Computed values

SevenNet-l3i5 (machine-learned potential) predicts that Cu2AuIn [F-43m] (at 8 GPa) (remark: without LO-TO splitting) has a highest optical phonon frequency at Γ of 160 cm⁻¹.

AM05 gives Pb2SSe [P-4m2] (remark: without LO-TO splitting) a highest optical phonon frequency at Γ of 202 cm⁻¹.

rigid-ion Morse (force field) gives Li2O [Fm-3m] (-2% biaxial strain in the (111) plane) (remark: without LO-TO splitting) a highest optical phonon frequency at Γ of 619 cm⁻¹. In experiments on unstrained Li2O (antifluorite, Fm-3m), the highest zone-centre phonon is 520 cm⁻¹ (powder, Raman spectroscopy).

EAM (force field) gives MoTi [Cmmm] (uniaxial strain ∥ [010]: +1%) (remark: doubtful: it relaxed to a cell whose proportions differ from the given one's by over 8%; without LO-TO splitting) a highest optical phonon frequency at Γ of 293 cm⁻¹.

r²SCAN predicts that AlN ((0001)-plane biaxial strain: +1.5%, cell clamped out of plane) (remark: without LO-TO splitting) has a highest optical phonon frequency at Γ of 722 cm⁻¹. Experiment gives AlN (F-43m) a highest zone-centre phonon of 646 cm⁻¹ (film, infrared spectroscopic ellipsometry).

PET-OMat-S (machine-learned potential) predicts that CdLi3 [Fm-3m] (remark: without LO-TO splitting) has a highest optical phonon frequency at Γ of 346 cm⁻¹.

r²SCAN predicts that InScAl2N4 [P3m1] (at 3 GPa) (remark: without LO-TO splitting) has a highest optical phonon frequency at Γ of 788 cm⁻¹.

SevenNet-l3i5 (machine-learned potential) gives TiSiO4 [Cmmm] (remark: without LO-TO splitting) a highest optical phonon frequency at Γ of 794 cm⁻¹.

r²SCAN gives rock-salt BaS [Fm-3m] (remark: without LO-TO splitting) a highest optical phonon frequency at Γ of 146 cm⁻¹. In experiments on BaS (Fm-3m), the highest zone-centre phonon is 150 cm⁻¹ (infrared reflection TO mode).

PET-OMat-S (machine-learned potential) predicts that ordered In0.25Al0.75Sb [R3m] (cell parameters taken from InGa3Sb4) (remark: without LO-TO splitting) has a highest optical phonon frequency at Γ of 314 cm⁻¹.

MEAM (force field) predicts that Ni3Fe2Mn [Pmma] (remark: without LO-TO splitting) has a highest optical phonon frequency at Γ of 279 cm⁻¹.

DFT-LDA predicts that ordered NaMg0.5Zn0.5As [P-4m2] (+2% (001) biaxial strain) (remark: without LO-TO splitting) has a highest optical phonon frequency at Γ of 312 cm⁻¹.

GGA-PBEsol predicts that a 2D sheet of ZrSe2 (uniaxial ε = +2.4% along the shortest lattice translation) (remark: without LO-TO splitting) has a highest optical phonon frequency at Γ of 252 cm⁻¹.

r²SCAN+D3(BJ) gives TiRu2Al [P4/mmm] (remark: without LO-TO splitting) a highest optical phonon frequency at Γ of 378 cm⁻¹.

TPSS gives TiN (remark: without LO-TO splitting) a highest optical phonon frequency at Γ of 542 cm⁻¹.

PW91 gives MgCe [Pm-3m] (uniaxial strain ∥ [001]: +2.4%) (remark: without LO-TO splitting) a highest optical phonon frequency at Γ of 214 cm⁻¹.

r²SCAN predicts that hcp Zr (-3.6% (0001) biaxial strain) (remark: without LO-TO splitting) has a highest optical phonon frequency at Γ of 162 cm⁻¹.

GGA-PBEsol predicts that ordered Hg0.5Zn0.5Te [P3m1] (remark: without LO-TO splitting) has a highest optical phonon frequency at Γ of 172 cm⁻¹.

r²SCAN predicts that Cd2SbVAs4 [Pmm2] (remark: without LO-TO splitting) has a highest optical phonon frequency at Γ of 335 cm⁻¹.

GFN1-xTB (tight binding) predicts that zinc-blende GaN [F-43m] (uniaxial strain ∥ [111]: +0.5%) (remark: without LO-TO splitting) has a highest optical phonon frequency at Γ of 409 cm⁻¹. When unstrained GaN (F-43m) is measured, the highest zone-centre phonon is 552 cm⁻¹.

PET-OMAD-S+D3(BJ) (machine-learned potential) predicts that ordered W0.5Mo0.5S2 [P-6m2] (+2% (0001) biaxial strain) (remark: without LO-TO splitting) has a highest optical phonon frequency at Γ of 453 cm⁻¹.

GGA-PBEsol predicts that ordered In0.5Al0.5P [P-4m2] (uniaxial strain ∥ [001]: +1%) (remark: without LO-TO splitting) has a highest optical phonon frequency at Γ of 410 cm⁻¹.

MACE-MPA-0 (machine-learned potential) predicts that NiRuSi4 [P4/mmm] (remark: doubtful: it relaxed to a cell whose proportions differ from the given one's by over 8%; without LO-TO splitting) has a highest optical phonon frequency at Γ of 394 cm⁻¹.

PET-MAD-S 1.6 (machine-learned potential) gives Bi2Mg2Ca [P-3m1] (+3% axial strain along [0001] at fixed cross-section) (remark: without LO-TO splitting) a highest optical phonon frequency at Γ of 223 cm⁻¹.

GGA-PBE gives PtIrMo6 [Pm-3] (remark: without LO-TO splitting) a highest optical phonon frequency at Γ of 258 cm⁻¹.

PET-OMat-S (machine-learned potential) predicts that NaBiHf2O6 [I-42m] (remark: without LO-TO splitting) has a highest optical phonon frequency at Γ of 803 cm⁻¹.

MACE-MPA-0 (machine-learned potential) gives MgCdZn2Te4 [P3m1] (remark: without LO-TO splitting) a highest optical phonon frequency at Γ of 248 cm⁻¹.

GGA-PBEsol predicts that InCa2SbO6 [P4/mmm] (remark: without LO-TO splitting) has a highest optical phonon frequency at Γ of 790 cm⁻¹.

MACE-MPA-0+D3(BJ) (machine-learned potential) predicts that ordered Ga0.8Al0.2Sb [I-4m2] (remark: without LO-TO splitting) has a highest optical phonon frequency at Γ of 305 cm⁻¹.

DFT-LDA predicts that SnHgSe2 [R-3m] (remark: without LO-TO splitting) has a highest optical phonon frequency at Γ of 141 cm⁻¹.

DFT-LDA gives AgNaSe [P4/nmm] (remark: without LO-TO splitting) a highest optical phonon frequency at Γ of 181 cm⁻¹.

MACE-MPA-0 (machine-learned potential) gives Ta2NbVO10 [Pm] (remark: without LO-TO splitting) a highest optical phonon frequency at Γ of 851 cm⁻¹.